ordered Cd<sub>0.375</sub>Zn<sub>0.625</sub>S<sub>0.5</sub>Se<sub>0.5</sub> (P3m1), at 6 GPa by DFT-r2SCAN => volume 21.5 Å^3/atom
SbAsTe3 (Pm), Pm order with 50% unlike pairs by DFT-r2SCAN => volume 33.1 Å^3/atom
HfCaSe<sub>3</sub> (Amm2) by DFT-PBEsol => volume 27.8 Å^3/atom
barium zinc tungstate (Fm-3m) by PBEsol+U => volume 13.3 Å^3/atom [experiment: volume = 13.37 Å³/atom (diffraction)]
TaMo (C2/m) by DFT-r2SCAN => volume 16.7 Å^3/atom
Pb<sub>3</sub>MgS<sub>2</sub>SeTe (I4mm) by DFT-PBEsol => volume 27.2 Å^3/atom
Mn<sub>5</sub>B<sub>2</sub> (C2/c), +2% uniaxial strain along [010] by DFT-r2SCAN => volume 11.3 Å^3/atom
Mg<sub>2</sub>BaSi<sub>2</sub>O<sub>7</sub> (C2/c), +2% uniaxial strain along [100] by r2SCAN+D3(BJ)-ATM+SOC => volume 13.2 Å^3/atom [experiment: unstrained Mg2BaSi2O7 (C2/c): volume = 13.19 Å³/atom (diffraction)]
ordered Sn<sub>0.5</sub>Si<sub>0.5</sub>O<sub>2</sub> (Cmmm) by DFT-r2SCAN => volume 9.8 Å^3/atom
Ga<sub>2</sub>Sc<sub>3</sub>La<sub>2</sub>N<sub>7</sub> (I4mm) by DFT-r2SCAN => volume 13.3 Å^3/atom
LiNbPtZn (F-43m) by DFT-PBEsol => volume 14.3 Å^3/atom
SnS<sub>3</sub> (P4/nmm) by DFT-PBEsol => volume 20.4 Å^3/atom
Sc<sub>2</sub>Y<sub>2</sub>O (P4/mmm), at 6 GPa by r2SCAN-L => volume 20.1 Å^3/atom
YBaSe<sub>2</sub>F (P4/mmm) by DFT (LDA) => volume 25.6 Å^3/atom
PbSiAs<sub>2</sub> (I-42d) by DFT-r2SCAN => volume 25.2 Å^3/atom
ordered Ga<sub>0.5</sub>In<sub>0.5</sub>P<sub>0.5</sub>As<sub>0.5</sub> (Pmm2) by DFT-r2SCAN => volume 24.2 Å^3/atom
Sr2MgAg4Ga3 (P-4m2) by PET-OMAD-S (machine-learned potential) => volume 21.7 Å^3/atom
Zn<sub>3</sub>Se<sub>2</sub>Te (I-4m2), +1% uniaxial strain along [100] by DFT-PBEsol => volume 24.3 Å^3/atom
AlZnCo<sub>2</sub>Rh<sub>2</sub>Ti<sub>2</sub> (P-4m2), P-4m2 order with 67% unlike pairs by SevenNet-l3i5 (machine-learned potential) => volume 13.4 Å^3/atom
IrMnLiO<sub>6</sub> (P-31c) by PET-OMat-S (machine-learned potential) => volume 11.2 Å^3/atom
Sc4ZrS (C2/c), at 0.5 GPa by DFT-PBEsol => volume 21.9 Å^3/atom
Zn<sub>4</sub>AuCuPt<sub>2</sub>La<sub>2</sub> (P-4m2), +0.75% uniaxial strain along [110] by DFT-r2SCAN => volume 19.4 Å^3/atom
MoCo2Pt (I4/mmm) by EAM (force field) (remark: doubtful) => volume 13.1 Å^3/atom
C<sub>6</sub>H<sub>16</sub>ClN (P31c), at 0.5 GPa by r2SCAN+D3(BJ) => volume 8.0 Å^3/atom [experiment: C6H16ClN (P31c) at ambient pressure: volume = 8.60 Å³/atom (120 K, diffraction)]